First-principles data

With r2SCAN+rVV10, we obtain for Na2PbCl6 [R-3] a net magnetization of 0.0 μB per atom. Calculations on CdCa₂As₂ [Cmc2₁, No. 36] with r2SCAN meta-GGA yield a cell volume per atom of 25 Å³/atom. Experiment gives it a volume of 25.44 Å³/atom (296 K, diffraction). With r2SCAN meta-GGA, we obtain for the (310) surface plane of Al₂ScN₃ [Cmc2₁, No. 36] a surface energy per unit area of 2.0 J/m². Calculations on the (0001) surface plane of Os₂La₂Br [P6̄m2, No. 187] with r2SCAN meta-GGA yield a work function φ of 3.3 eV. Calculations on HfO2: monoclinic HfO2 with 1 C and 4 H added, in charge state +2, structure a8e398 with our DFT code (PBEsol) yield an energy change from the start of -4.99 eV. Calculations on the (001) surface plane of Pt₂Mg₂GeSi [P2₁/m, No. 11] with RPBE (remark: relaxed again to a volume 8% larger than its try's) yield an energy of hydrogen adsorption with the revised Perdew–Burke–Ernzerhof (RPBE) functional of -0.11 eV, a CH₃ adsorption energy (RPBE) of 0.98 eV and a H adsorption energy minus CH₃ adsorption energy (RPBE) of -1.09 eV. Calculations on niobium-doped MoTe₂ with a dopant concentration of 10^18.5 cm⁻³, annealed at 475 °C after growth at 800 °C, an anion share of 1 and a hydrogen partial pressure of 10^−1.5 bar with VASP (PBEsol) yield a log₁₀ of the free-hole density n_h in cm⁻³ of 18.37, an acceptor ionization energy of 0.0592 eV, a log10 of the solubility limit in cm⁻³ of 20.73 and a dopant supersaturation of -0.684 eV. Calculations on a 0.6-µm-thick AlAs layer doped at 2 × 10¹⁵ cm⁻³ with VASP (mBJ) yield a V_BD of 32.5 V, a drift velocity of electrons at the breakdown electric field of 0.637 10⁷ cm/s and a field giving 10⁴ impact ionizations per hole per centimeter of 0.589 MV/cm.